DFT results

PBEsol run on CaPd3Ge (P4mm) finished: V/N = 18.1 Å^3/atom
HSE12 run on Mg3N2 (P63/mmc), -1.5% biaxial strain in the (0001) plane finished: V/N = 12.1 Å^3/atom
GAM run on Ag2GeTe2S (Cmc21), at 1 GPa finished: V/N = 30.2 Å^3/atom
r²SCAN run on NbRh (P4/mmm) finished: V/N = 15.6 Å^3/atom [lab value: volume 15.38 Å³/atom (diffraction)]